Calculations on BaPbRu2O6 (barium lead ruthenium oxide) (P3m1) with SG4 yield a V/N of 14.4 Å^3/atom. Experiment gives NbO2 (I41/a) a volume of 11.68 Å³/atom (diffraction). Calculations on NbO2 (P21/c) with DFT-PBEsol yield a V/N of 11.4 Å^3/atom. With SevenNet-l3i5 (machine-learned potential), we obtain for Ti2RuB2 (P4/mbm) a V/N of 11.2 Å^3/atom. Calculations on CsRbK2Pt2Te4 (C2) with DFT-r2SCAN yield a V/N of 35.2 Å^3/atom. Calculations on V6MoGe (vanadium molybdenum germanide) (Pm-3) with OFR2 yield a V/N of 13.5 Å^3/atom. With DFT-r2SCAN, we obtain for La4HfAs5 (lanthanum hafnium arsenide) (I4) a V/N of 27.5 Å^3/atom. Calculations on YAgS2 (yttrium silver sulfide) (C2) with r²SCAN+D3(BJ)-ATM yield a V/N of 21.9 Å^3/atom. Calculations on CdAl4SbP3Se (Pm) with PET-OMAD-S (machine-learned potential) yield a V/N of 23.2 Å^3/atom. In the lab, InBr3 (C2/m) shows a volume of 30.33 Å³/atom (diffraction). With rev-vdW-DF2, we obtain for InBr3 (indium bromide) (C2/m) a V/N of 31.3 Å^3/atom. Calculations on the Sr-Pd-Au-Zn compound Sr2PdAuZn2 (Pmc21) with PET-OMat-S (machine-learned potential) yield a V/N of 23.7 Å^3/atom. Experimentally, SiS2 (I-42d) has a volume of 21.34 Å³/atom (diffraction). With WC, we obtain for tetragonal SiS2 (I-42d) a V/N of 21.5 Å^3/atom. With mBEEF, we obtain for Ti3Pd3Si2Ge (P-6) a V/N of 14.7 Å^3/atom.